Q: What does r2SCAN give for Au₄HfMn (#12) (+4.5% [010]/[100] shear strain) (remark: without LO-TO splitting)?
A: The highest phonon wavenumber at q = 0 (without LO–TO splitting) is 191 cm⁻¹.

Task: estimate the SevenNet-l3i5 (machine-learned potential) result for OPScSe₂Te (#1) (remark: without LO-TO splitting).
Answer: highest phonon wavenumber at q = 0 (without LO–TO splitting) 897 cm⁻¹

Q: What does MACE-MPA-0 (machine-learned potential) give for Cd3HgS2Te2 (P3m1) (+1% uniaxial strain along [0001]) (remark: without LO-TO splitting)?
A: The highest phonon wavenumber at q = 0 (without LO–TO splitting) is 243 cm⁻¹.

Q: What does r²SCAN+D3(BJ)-ATM give for O₅SeSrZn (#15) (remark: without LO-TO splitting)?
A: The highest phonon wavenumber at q = 0 (without LO–TO splitting) is 747 cm⁻¹.

Q: What does PBEsol give for LaNiO3 (Imma) (remark: without LO-TO splitting)?
A: The highest phonon wavenumber at q = 0 (without LO–TO splitting) is 606 cm⁻¹.

Q: What does r2SCAN give for Hg₅S₃Te₂ (#160) (remark: without LO-TO splitting)?
A: The highest phonon wavenumber at q = 0 (without LO–TO splitting) is 268 cm⁻¹.

Q: What does rigid-ion Morse (force field) give for ilmenite-type GeMgO₃ (#148) ((101̄0) biaxial strain, ε = -1.5%) (remark: without LO-TO splitting)?
A: The highest phonon wavenumber at q = 0 (without LO–TO splitting) is 884 cm⁻¹.
When unstrained GeMgO3 (R-3) is measured, the highest zone-centre phonon is 719 cm⁻¹ (powder, 293 K, Raman spectroscopy).

Q: What does PBEsol give for Ga₄NP₂Sb (#25) (remark: without LO-TO splitting)?
A: The highest phonon wavenumber at q = 0 (without LO–TO splitting) is 414 cm⁻¹.